Calculated properties

- KRu8Sn4Sr2Ta3Ti [No. 123]: r²SCAN+rVV10 volume 21.5 Å³ per atom
- KTe3V3(011) [No. 2]: r²SCAN+rVV10 surface energy 0.29 J/m²
- AsRuSb(110) [No. 31]: DFT (r2SCAN) (remark: on (110), with the saddle 0.52 eV below the gas) barrier to splitting gaseous H2 in r2SCAN 0 eV
- Bi4Cs11O12Tl(11-20) [No. 146]: DFT (r2SCAN) (remark: may be polar) surface energy 0.33 J/m²
- Ti2Al3 [C2/m]: DFT (PBEsol) magnetic moment 0.00 μB per atom
- BeSe4Zn3 [No. 215]: hybrid DFT (HSE06) computed least direct gap 3.05 eV, computed band gap with spin-orbit coupling 2.91 eV
- WO2F2 [R3c]: r²SCAN+rVV10 density 6.16 g/cm³, energy above competing phases 35 meV/atom, cohesive energy 5.78 eV/atom
- AsLuO3 [No. 62], neutral lutetium vacancy, lutetium-rich environment: DFT (r2SCAN) formation energy 10.72 eV
- N4RbTi3 [No. 11]: DFT (r2SCAN) volume 16.1 Å³ per atom
- silicon phosphide (SiP) [No. 194]: hybrid DFT (HSE06) computed least direct gap 2.66 eV, density 2.16 g/cm³, energy above competing phases 13 meV/atom; vs experimental value: SiP (Cmc21): band gap 1.71 eV, density 2.4 g/cm³ (powder)
- LiNdS2 [No. 166]: DD-RSH-CAM (remark: 4f levels left out) computed excess of the least direct gap over the band gap by DD-RSH-CAM 0.94 eV
- NaO32W12Y5 [No. 6]: DFT (r2SCAN) computed band gap 1.61 eV